DFT results

CuInTeS (No. 9) was studied in BEEF-vdW, where its volume equals 27 Å³/atom.
CsCdHgGaSe₄ (No. 5) was studied in SCAN+rVV10, where its formation energy equals -0.7 eV/atom.
Within BEEF-vdW, YZrCu₂ (No. 38) is found to have a density of states within about 0.2 eV of the Fermi level of 1.220 states/eV per atom and a mean Fermi velocity of 1.854 10⁵ m/s.
Ag₂ScBO₄ (No. 82) was studied in GGA-PBEsol, where its elastic constant C33 equals 181.2 GPa, its elastic constant C44 equals 3.07 GPa and its Poisson's ratio (Hill average) equals 0.462.
KBeSb (P-6m2) was studied in vdW-DF2, where its formation energy equals -0.3 eV/atom.
Within r²SCAN, α-CuGaO₂ (+1% biaxial strain in the (10-10) plane) (remark: without LO-TO splitting) is found to have a highest zone-center phonon frequency of 705 cm-1. Experimentally, unstrained CuGaO2 (rhombohedral delafossite, R-3m) has a highest zone-centre phonon of 729 cm⁻¹ (Raman spectroscopy).
Within PET-MAD-S 1.6 (machine-learned potential), MgVGe (P4/nmm) is found to have a formation energy of -0.3 eV/atom.
Within HSE, LaLuAg2Cu2Zn6 (Imm2) (-1.6% biaxial strain in the (010) plane) is found to have a volume of 17 Å³/atom.